Computed values

At the r2SCAN level, PbCu3O6 (space group Cmmm) shows an E_form of -0.73 eV/atom.
At the the study of a defect (r²SCAN, against HSE06's band edges) level, the fluorine interstitial in Ca₃MgO₄ (space group Cmmm) shows a formation energy of the defect with the Fermi level at mid-gap, under growth conditions that favour it of 1.82 eV and a formation energy of the interstitial with the Fermi level at midgap, referenced to the pure element of -1.88 eV.
At the r²SCAN+rVV10 level, cubic Zn₃N₂ shows a volume of 11.4 Å3/atom.
According to RPBE, the FeCo₃(111) surface (space group Pm3̄m) (slab: large) has a N adsorption energy (RPBE) of -0.44 eV, an O adsorption energy (RPBE) of -0.21 eV and a RPBE adsorption energy of N relative to that of O of -0.225 eV.
According to PBE0, Cr₈Hf₇MoF₄₈ (space group I4/mmm) has a volumetric mass density of 3.99 g/cm^3 and an energy above the lowest-energy combination of other phases of 25 meV/atom.
At the r²SCAN+rVV10 level, Hf₄C₃N (space group R3̄m) shows a shear modulus of 205 GPa and a Young's modulus (Y) of 485 GPa.
At the r2SCAN level, YIrO₅ (space group C2/c) shows an E_form of -1.68 eV/atom.
At the r²SCAN+rVV10 level, the (311) surface of YbO (space group Fm-3m) shows a work function Φ of 3.02 eV.
At the r²SCAN+U level, Li₃Fe₂F₇ (space group C2/c) shows an E_form of -2.81 eV/atom.
According to r2SCAN, Mg₃BeTe₄ (space group P4̄3m) has a total magnetic moment per atom of 0.00 μB per atom.
According to r2SCAN, Sr₂₃SnNb₄O₃₂ (space group Cm) has an E_form of -2.91 eV/atom.
According to r2SCAN, the Ni₁₅CuSi₂₄(101̄1) surface (space group P3m1) (spin-restricted) has a specific surface energy of 1.75 J/m^2.
At the r²SCAN+rVV10 level, the palmierite-type Ba₃Nb₂O₈(101̄1) surface (remark: edges about 1.4 eV deeper on a face of like energy) shows an electron affinity E_ea calculated with a semilocal XC functional of -0.21 eV and a semilocal ionization energy of 5.02 eV.
According to r2SCAN, LuScSi (space group I4/mmm) has a total magnetic moment per atom of 0.22 μB per atom.
At the HSE06 level, ilmenite-type MnSnO₃ (space group R3̄) shows a volume of 12.0 Å3/atom. Experiment gives it a volume of 12.02 Å³/atom (diffraction).
At the r²SCAN+U level, Cu2O(SO4) (space group C2/m) shows a volumetric mass density of 4.16 g/cm^3 and an energy above the lowest-energy combination of other phases of 10 meV/atom. In the lab, it shows a density of 4.171 g/cm³ (dolerophanite, 298 K, X-ray density, X-ray diffraction).
According to r2SCAN, RaCrO₄ (space group I4₁/a) has an E_form of -2.53 eV/atom.
At the r²SCAN, against HSE06's band edges level, V on Bi's site in Bi7Ta3O18 (space group C2/m) shows a donor ionization energy of 1.14 eV, an energy of the defect's acceptor level (E_VBM = 0) of 2.40 eV and a deepest defect transition level, from the nearer of the VBM and CBM of 1.62 eV.
According to r2SCAN, ordered Mn₃Ge₀.₅Si₀.₅ (space group P4/mmm) has a maximum local magnetic moment of 3.56 Bohr magnetons, a saturation magnetization of 0.26 T, an abs(P(E_F)) of 71 % and an E(lowest non-FM order) − E(FM) of -192 meV per magnetic atom.
At the HSE06 level, V₂O₂(OH)₃ (space group Cm) shows a theoretical band-gap energy of 2.31 eV.
According to r²SCAN+rVV10, the HoNbO₄(010) surface (space group C2/c) (remark: 4f levels left out) has an electron affinity E_ea calculated with a semilocal XC functional of 3.68 eV and a semilocal ionization energy of 7.79 eV.
According to r2SCAN, Ge₃Te₄ (space group R3̄m) has a volume of 28.1 Å3/atom.
At the RPBE level, the Ti₄C₃(201̄) surface (space group C2/m) shows a H adsorption energy (RPBE) of -0.90 eV, a N adsorption energy (RPBE) of -1.23 eV and a RPBE adsorption energy of H relative to that of N of 0.329 eV.
At the r2SCAN level, the Tm₄Rh₇Ge₆(211) surface (space group Im3̄m) shows a specific surface energy of 1.74 J/m^2.